Simulation summary

compound	space group	theory	remark	isotropic modulus of rigidity [GPa]	isotropic Young's modulus [GPa]	effective isotropic Poisson ratio	elastic modulus C11 [GPa]	elastic modulus C12 [GPa]	elastic modulus C13 [GPa]	expt.
tetragonal barium molybdate	-	r2SCAN	-	25.5	67.4	0.322	97.0	55.8	44.9	-
half-Heusler titanium cobalt antimonide	F-43m	r2SCAN	-	84.9	215	0.268	289	86.9	86.9	Young's modulus 196 GPa (half-Heusler, polycrystal, spark plasma sintered, PEM)
NiAs-type nickel monosulfide	-	HSE06+D3	D3 may have made this false	58.4	151	0.292	202	82.7	78.2	-
Cr2GeC MAX phase	P63/mmc	AM05	-	91.7	242	0.319	341	162	155	shear modulus 80 GPa (ultrasound), Young's modulus 245 GPa, Poisson's ratio 0.29 (211 MAX phase)
Ta2AlC MAX phase	-	B3LYP	-	107	270	0.263	296	137	126	shear modulus 121 GPa (211 MAX phase), Young's modulus 292 GPa (211 MAX phase), Poisson's ratio 0.2 (211 MAX phase)
rock-salt barium monoxide	Fm-3m	rVV10	-	37.8	97.0	0.282	132	45.3	45.3	shear modulus 36.7 GPa (rock salt, 280 K, adiabatic, Hill average of single-crystal constants, ultrasonic pulse), Poisson's ratio 0.287 (rock salt, 296 K, adiabatic, Hill average of single-crystal constants, ultrasonic pulse), C11 122 GPa (cubic, single crystal, 298 K), C12 50 GPa
L12 scandium trialuminide	Pm-3m	HSEsol	-	81.4	190	0.169	204	41.8	41.8	shear modulus 68 GPa, Young's modulus 166 GPa (L1_2, 298 K), Poisson's ratio 0.201
rhombohedral Bi2Te3	R-3m	MS2	-	13.1	30.4	0.164	58.7	13.9	7.4	shear modulus 18 GPa (polycrystal, 300 K, resonant ultrasound), Young's modulus 47 GPa (polycrystal, 300 K, resonant ultrasound), C11 68.47 GPa (single crystal, 300 K, sound velocity), C12 21.8 GPa (280 K, ultrasound), C13 27.04 GPa (single crystal, 300 K, sound velocity)
TbPO4	I41/amd	BEEF-vdW	-	58.2	152	0.305	239	22.4	88.4	-
sodium chlorate (NaClO3)	P213	PBE+D3	-	14.9	38.0	0.279	54.9	15.7	15.7	shear modulus 13.8 GPa (cubic, 298 K, Hill average of single-crystal constants, ultrasonic pulse), Poisson's ratio 0.271 (cubic, 298 K, Hill average of single-crystal constants, ultrasonic pulse), C11 50.9 GPa (cubic, single crystal), C12 14.1 GPa (single crystal, 293 K, ultrasonic)
rock-salt europium monosulfide	-	LAK	-	39.5	95.7	0.212	135	15.5	15.5	C11 131 GPa (cubic, 77 K), C12 11 GPa (cubic, 77 K)
rhodochrosite (manganese(II) carbonate)	-	r2SCAN+rVV10	-	48.3	127	0.316	223	96.0	78.2	C11 224 GPa (Brillouin scattering), C12 93 GPa (Brillouin scattering), C13 76 GPa (Brillouin scattering)